{"formula": "NaInBr4", "sg": "P212121", "xc": "r2SCAN+rVV10", "B_0 [GPa]": 14}
{"formula": "tetragonal S5SnSr4", "sg": "I4", "xc": "r2SCAN+rVV10", "B_0 [GPa]": 52}
{"formula": "orthorhombic Ag2S3Si", "sg": "Cmc21", "xc": "r²SCAN", "B_0 [GPa]": 57}
{"formula": "tetragonal Co5FeGa4", "sg": "P4/mmm", "xc": "r²SCAN", "B_0 [GPa]": 186}
{"formula": "tetragonal CaGe2PdRh", "sg": "I-4m2", "xc": "r²SCAN", "B_0 [GPa]": 105}
{"formula": "monoclinic O6ScSr2Zr", "sg": "P21/c", "xc": "r²SCAN", "B_0 [GPa]": 139}
{"formula": "MnFe6Ga6", "sg": "Immm", "xc": "r²SCAN", "B_0 [GPa]": 132}
{"formula": "monoclinic GeP2Sr2", "sg": "P21/c", "xc": "r2SCAN+rVV10", "B_0 [GPa]": 48}
{"formula": "tetragonal Cu2GeP2SiZr2", "sg": "P-4m2", "xc": "r²SCAN", "B_0 [GPa]": 142}
{"formula": "trigonal BaBi4Mg5", "sg": "P-3m1", "xc": "r2SCAN+rVV10", "B_0 [GPa]": 39}
{"formula": "tetragonal Ga4La2PtRh3", "sg": "P-4m2", "xc": "r²SCAN", "B_0 [GPa]": 127}
{"formula": "orthorhombic As4Ba3Pd", "sg": "Immm", "xc": "r2SCAN+rVV10", "B_0 [GPa]": 51}
{"formula": "orthorhombic CdGeSr", "sg": "Pnma", "xc": "r²SCAN", "B_0 [GPa]": 49}
{"formula": "rhombohedral CaF4Sr", "sg": "R-3m", "xc": "r²SCAN", "B_0 [GPa]": 81}
{"formula": "monoclinic Cu2MnSSe3Sn", "sg": "Cm", "xc": "r²SCAN", "B_0 [GPa]": 63}
{"formula": "tetragonal Cd3HgTe4", "sg": "P-4m2", "xc": "r2SCAN+rVV10", "B_0 [GPa]": 43}
{"formula": "Na3PtH4", "sg": "Cmcm", "xc": "r²SCAN", "B_0 [GPa]": 26}
{"formula": "hexagonal N2SnTi4Zn", "sg": "P-6m2", "xc": "r²SCAN", "B_0 [GPa]": 153}
{"formula": "Ca2Cu2ZrS5", "sg": "C2/m", "xc": "r²SCAN", "B_0 [GPa]": 63}
{"formula": "rhombohedral NSTa", "sg": "R-3m", "xc": "r2SCAN+rVV10", "B_0 [GPa]": 68}
{"formula": "V2Pd6Cu", "sg": "Fmmm", "xc": "r²SCAN", "B_0 [GPa]": 177}
{"formula": "La2Pd4GaSb3", "sg": "P-4m2", "xc": "r²SCAN", "B_0 [GPa]": 103}
{"formula": "Cu2CdGeSe4", "sg": "Pmn21", "xc": "r²SCAN", "B_0 [GPa]": 63}
{"formula": "monoclinic MoTe6V2", "sg": "C2/m", "xc": "r2SCAN+rVV10", "B_0 [GPa]": 33}
{"formula": "cubic AlAuSr", "sg": "P213", "xc": "r²SCAN", "B_0 [GPa]": 55}
{"formula": "rhombohedral CrF6Ga", "sg": "R-3", "xc": "r2SCAN+U", "B_0 [GPa]": 43}
{"formula": "cubic Ca2H6Ru", "sg": "Fm-3m", "xc": "r²SCAN", "B_0 [GPa]": 61}
{"formula": "tetragonal SiZr3", "sg": "P42/n", "xc": "r²SCAN", "B_0 [GPa]": 117}
{"formula": "trigonal magnesium tantalate", "sg": "P321", "xc": "r²SCAN", "B_0 [GPa]": 208, "measured": "MgTa2O6 (P42/mnm): bulk modulus 205.8 GPa (powder, high-pressure synchrotron X-ray diffraction)"}
{"formula": "SrMnAuP", "sg": "P4/nmm", "xc": "r²SCAN", "B_0 [GPa]": 58}
{"formula": "tetragonal AgCa2Rh4Sb3", "sg": "P-4m2", "xc": "r²SCAN", "B_0 [GPa]": 110}
{"formula": "orthorhombic CuInSSe2Ti", "sg": "Cmcm", "xc": "r²SCAN", "B_0 [GPa]": 41}